DFT results

MgYAu$_{2}$Cd$_{2}$ [P-3m1]
functional: HSE12
volume: 21 Å³/atom

Ag$_{3}$Al$_{2}$GaSe$_{6}$ [C2]
functional: r2SCAN0
volume: 24 Å³/atom

rutile-type SiO$_{2}$, -3% uniaxial deformation along [100]
functional: r2SCAN meta-GGA
volume: 8 Å³/atom
expt.: unstrained SiO2 (P42/mnm): volume = 7.77 Å³/atom (diffraction)

TlO$_{3}$Br [R3m]
functional: r2SCAN meta-GGA
volume: 18 Å³/atom

Cd$_{2}$Zn$_{3}$S$_{2}$Se$_{3}$ [Imm2], -0.75% uniaxial deformation along [010]
functional: Stillinger-Weber (force field)
volume: 23 Å³/atom

GaAl$_{2}$As$_{2}$Sb [Imm2], +3.6% (010) biaxial strain
functional: BEEF-vdW
volume: 27 Å³/atom

Ca$_{4}$Sc$_{6}$O$_{13}$ [I-43m]
functional: DFT-LDA
volume: 17 Å³/atom

Li$_{6}$SbO$_{5}$I [F-43m]
functional: DFT (PBEsol)
volume: 13 Å³/atom

ordered ZnS$_{0.6}$Se$_{0.4}$ [I-4m2]
functional: r2SCAN meta-GGA
volume: 21 Å³/atom

CdHgTeSe [Cm]
functional: r2SCAN meta-GGA
volume: 32 Å³/atom

V$_{3}$B$_{2}$ [P4/mbm]
functional: r2SCAN meta-GGA
volume: 10 Å³/atom
expt.: volume = 10.02 Å³/atom (diffraction)

MgBi2Te4 [R-3m]
functional: r2SCAN+rVV10+SOC
volume: 32 Å³/atom

HgIn$_{2}$Se$_{4}$ [P-42m]
functional: r2SCAN meta-GGA
volume: 29 Å³/atom
expt.: HgIn2Se4 (I-4): volume = 28.00 Å³/atom (diffraction)

Ta$_{2}$VC [P6$_{3}$/mmc]
functional: PET-OMat-S (machine-learned potential)
volume: 14 Å³/atom

Sr$_{2}$LaTaO$_{6}$ [C2/m]
functional: r2SCAN meta-GGA
volume: 15 Å³/atom

Sr$_{3}$Co$_{2}$O$_{6}$ [I4/mmm]
functional: r2SCAN+rVV10
volume: 13 Å³/atom

MgSnBr$_{6}$ [R-3], +3% (0001) biaxial strain
functional: HISS+SOC
volume: 30 Å³/atom

InVO4 [Cmcm], -0.75% biaxial strain in the (100) plane
functional: PET-MAD-S 1.6+D3(BJ) (machine-learned potential)
volume: 13 Å³/atom
expt.: unstrained InVO4 (Cmcm): volume = 13.53 Å³/atom (diffraction)

SrTiPt$_{2}$Ga [I-4m2]
functional: PET-MAD-S 1.6 (machine-learned potential)
volume: 20 Å³/atom

TiPtZn [P4/nmm]
functional: HSE06 hybrid DFT
volume: 16 Å³/atom

A-type La$_{2}$O$_{3}$
functional: HSE12s
volume: 16 Å³/atom
expt.: La2O3 (Ia-3): volume = 18.62 Å³/atom (diffraction)

Pt$_{2}$CoAl$_{3}$ [P4/mmm], +1.5% uniaxial deformation along [110]
functional: DFT (PBEsol)
volume: 13 Å³/atom

NiSnO3 [R3c]
functional: HSE06 hybrid DFT
remark: not the ground state
volume: 11 Å³/atom

NbW$_{2}$Mo$_{9}$ [Immm], +0.75% (010) biaxial strain
functional: PET-OMat-S (machine-learned potential)
volume: 16 Å³/atom